Calculated properties

Crystal & Space group & System & Functional & Remark & Result & measured \\
\hline
CoRe2O8 & P-3, No. 147 & neutral vacant Re site (Va_Re), 33-atom cell, from the pure elements & DFT-LDA & doubtful: it includes the strain energy of another functional's geometry & ΔE_f 11.28 eV & - \\
Hf4Nb2C3N3 & P2/m, No. 10 & neutral Hf on the Nb site (Hf_Nb) (next to 4 C and 2 N), 24-atom cell & r2SCAN+SOC & - & mean density of states in a window of roughly ±0.4 eV centred on E_F 0.276 states/eV per atom & - \\
YPd5Al2 (100) surface & I4/mmm, No. 139 & 4.1 Å film & DFT (PBEsol) & - & surface energy σ 1.67 J/m^2 & - \\
KTbS2 & R-3m & (11-20) surface, 8.0 Å film & DFT (PBEsol) & - & average nearest-neighbor distance 2.741 Å; height difference between the highest and lowest nuclei in the film 6.267 Å; smallest interatomic separation 2.578 Å & - \\
Na2ZrTeO6 & R-3, No. 148 & - & SevenNet-l3i5+D3(BJ) (machine-learned potential) & - & wavenumber of the lowest-lying optical phonon at the Brillouin zone centre (negative if imaginary) 74.32 1/cm & - \\
Y2Rh2Zn & Immm & (010) surface, 11.6 Å film & r2SCAN+D3(BJ) & - & mean density of states in a window of roughly ±0.2 eV centred on E_F 0.515 states/eV per atom & - \\
HfTi4C5 & I4/mmm & neutral Ti vacancy (site 2 of 2), 50-atom cell, from the pure elements & DFT (PBEsol) & doubtful: the cell's symmetry or starting geometry may have kept it from a lower structure & ΔE_f 9.29 eV & - \\
Sc5Ru4Rh & P4/mmm & (110) surface, 9.0 Å film & DFT (PBEsol) & - & work function φ 4.08 eV & - \\
terbium cobaltate (TbCoO3) & Pnma, No. 62 & - & DFT (PBEsol) & - & a-axis lattice constant 5.534 Å; lattice parameter b 7.228 Å; cell length c 5.080 Å; mass density 8.690 g cm⁻³; average nearest-neighbor distance 1.983 Å; smallest interatomic separation 1.894 Å & a = 5.389, b = 7.405, c = 5.203 Å (0.25 K, neutron powder diffraction, on the paper's own axes) \\
AlGaIn6N6As2 & Cm & - & HSE06 hybrid DFT & - & mean density of states in a window of roughly ±0.4 eV centred on E_F 0.055 states/eV per atom & - \\
Pd4In3Al & P4/mmm & - & DFT (PBEsol) & - & formation enthalpy -0.62 eV atom⁻¹ & - \\
Hf2Se3 & R-3, No. 148 & - & SCAN & doubtful: it includes the strain energy of another functional's geometry & formation enthalpy -1.36 eV atom⁻¹ & - \\
YAgAl4Ge2 & R-3m, No. 166 & - & r2SCAN meta-GGA & - & formation enthalpy -0.32 eV atom⁻¹ & - \\
Ni5Ge (100) surface & C2/m, No. 12 & 14.7 Å film & DFT (PBEsol) & - & net magnetization 0.18 Bohr magnetons per atom & - \\
NaYP2S6 & P-1, No. 2 & neutral P on the S site (P_S) (site 5 of 6), 40-atom cell, from the pure elements & DFT (PBEsol) & - & ΔE_f 2.21 eV & - \\
YCuSTe & P21/c, No. 14 & - & HSE06 hybrid DFT & - & formation enthalpy -1.39 eV atom⁻¹ & - \\